Computed values

| crystal | symmetry | case | method | remark | result | experimental value |
|---|---|---|---|---|---|---|
| LaBa$_{3}$As$_{2}$ | #71 | - | PBE | - | DOS near E$_{F}$ (about ±0.2 eV) 0.885 states/eV per atom | - |
| NiTaSi$_{2}$ | #31 | constrained to the HfNiSi$_{2}$ lattice | PBE | doubtful: a control may not isolate what it is meant to, or may not be quite as described | DOS near E$_{F}$ (about ±0.2 eV) 0.515 states/eV per atom | - |
| WNbO$_{4}$ | #65 | -0.8% biaxial strain parallel to (001) | AM05 | doubtful: the average over energy may be far from the value at the Fermi level itself, and can even change the other way | DOS near E$_{F}$ (about ±0.2 eV) 0.477 states/eV per atom | - |
| fluorite-type Al$_{2}$Au | - | +1.5% uniaxial deformation along [001] | r2SCAN | - | DOS near E$_{F}$ (about ±0.2 eV) 0.294 states/eV per atom; average v$_{F}$ 11.11 10⁵ m/s; strain energy per atom 0.987 meV/atom; uniaxial stress (tension positive) 1.111 GPa | - |
| CaCu5-type Ni$_{5}$La | #191 | - | LDA | - | DOS near E$_{F}$ (about ±0.2 eV) 1.206 states/eV per atom; spin polarisation in the vicinity of the Fermi level -10.47 %; highest spin magnetic moment among all atomic sites 0.227 Bohr magnetons | - |
| PtIrSi2 | Pmn21 | +2% biaxial strain in the (001) plane | PBEsol | - | DOS near E$_{F}$ (about ±0.2 eV) 0.138 states/eV per atom; strain energy per atom 12.85 meV/atom; ⟨σ$_{∥}$⟩ (tension positive) 6.951 GPa | - |
| fcc Au | - | - | revPBE | - | DOS near E$_{F}$ (about ±0.2 eV) 0.295 states/eV per atom; average v$_{F}$ 13.21 10⁵ m/s; Hill-averaged shear modulus G$_{H}$ 16.59 GPa; Young's modulus (Voigt–Reuss–Hill average) 47.68 GPa; elastic stiffness coefficient c$_{11}$ 139.6 GPa; elastic stiffness coefficient c$_{12}$ 119.6 GPa | shear modulus 27 GPa, Young's modulus 77 GPa (298 K, commercial purity), C11 187 GPa (single crystal, 298 K), C12 163.8 GPa (single crystal) |
| GaTlCo$_{4}$Fe$_{2}$ | #166 | - | r2SCAN | doubtful | DOS near E$_{F}$ (about ±0.2 eV) 0.555 states/eV per atom; spin polarisation in the vicinity of the Fermi level -38.72 % | - |
| ordered PtGe$_{0.5}$Si$_{0.5}$ | #51 | - | LAK | - | DOS near E$_{F}$ (about ±0.2 eV) 0.161 states/eV per atom | - |
| Cu$_{2}$NiPt | #12 | - | PBE | - | DOS near E$_{F}$ (about ±0.2 eV) 0.606 states/eV per atom; average v$_{F}$ 4.615 10⁵ m/s | - |
| ordered PdNiGe$_{0.5}$Si$_{1.5}$ | #6 | +1.5% biaxial strain parallel to (001) | PBE | - | DOS near E$_{F}$ (about ±0.2 eV) 0.310 states/eV per atom | - |
| AlCNi3 | Pm-3m | - | rev-vdW-DF2 | - | DOS near E$_{F}$ (about ±0.2 eV) 0.407 states/eV per atom | - |
| VZrN$_{2}$ | #187 | - | PBE | - | DOS near E$_{F}$ (about ±0.2 eV) 0.512 states/eV per atom | - |
| SnReS2Se2 | P3m1 | - | PBE+D3(BJ) | - | DOS near E$_{F}$ (about ±0.2 eV) 0.474 states/eV per atom | - |
| beta-brass (CuZn) | - | - | LDA | - | DOS near E$_{F}$ (about ±0.2 eV) 0.253 states/eV per atom; average v$_{F}$ 12.79 10⁵ m/s | - |
| bcc Cr | - | - | PBE | - | DOS near E$_{F}$ (about ±0.2 eV) 0.676 states/eV per atom; average v$_{F}$ 5.439 10⁵ m/s; direction-averaged ω$_{p}$ 7.330 eV; orientationally averaged ρλ figure of merit 5.744 10⁻¹⁶ Ω m² | - |
| WC-type VN | - | - | PW91+SOC | doubtful | DOS near E$_{F}$ (about ±0.2 eV) 0.160 states/eV per atom | - |
| δ2-MoN | - | [0001] axis strained by -4.5%, remaining dimensions unchanged | PBE | - | DOS near E$_{F}$ (about ±0.2 eV) 0.442 states/eV per atom; average v$_{F}$ 7.102 10⁵ m/s; strain energy per atom 53.91 meV/atom; uniaxial stress (tension positive) -39.07 GPa | - |
| FeCu | #187 | -2% biaxial strain parallel to (10$\bar{1}$0) | PBE | - | DOS near E$_{F}$ (about ±0.2 eV) 0.744 states/eV per atom; average v$_{F}$ 3.818 10⁵ m/s; spin polarisation in the vicinity of the Fermi level -42.05 %; highest spin magnetic moment among all atomic sites 2.427 Bohr magnetons; strain energy per atom 4.719 meV/atom; ⟨σ$_{∥}$⟩ (tension positive) -3.807 GPa | unstrained Fe0.5Cu0.5 (alloy, Fm-3m): ordered moment 2.35 μB (for Fe, low-temperature saturation magnetization) |
| Co$_{2}$Pd | #164 | - | PW91 | - | DOS near E$_{F}$ (about ±0.2 eV) 0.890 states/eV per atom; average v$_{F}$ 3.670 10⁵ m/s; spin polarisation in the vicinity of the Fermi level -61.81 %; highest spin magnetic moment among all atomic sites 1.842 Bohr magnetons | - |
| ZnCdMgTe$_{3}$ | #156 | - | PBE+D3 | - | DOS near E$_{F}$ (about ±0.2 eV) 0.340 states/eV per atom | - |
| AgPdSn | I4/mmm | - | PBEsol | - | DOS near E$_{F}$ (about ±0.2 eV) 0.336 states/eV per atom; Hill-averaged shear modulus G$_{H}$ 33.28 GPa; Young's modulus (Voigt–Reuss–Hill average) 91.43 GPa; elastic stiffness coefficient c$_{11}$ 148.3 GPa; elastic stiffness coefficient c$_{12}$ 120.7 GPa; elastic stiffness coefficient c$_{13}$ 99.26 GPa | - |
| CrZrN$_{2}$ | #123 | - | r2SCAN | - | DOS near E$_{F}$ (about ±0.2 eV) 0.326 states/eV per atom; average v$_{F}$ 5.914 10⁵ m/s; spin polarisation in the vicinity of the Fermi level 41.37 %; highest spin magnetic moment among all atomic sites 3.137 Bohr magnetons | - |
| NaCuClI | P4/mmm | - | PBE | - | DOS near E$_{F}$ (about ±0.2 eV) 0.131 states/eV per atom | - |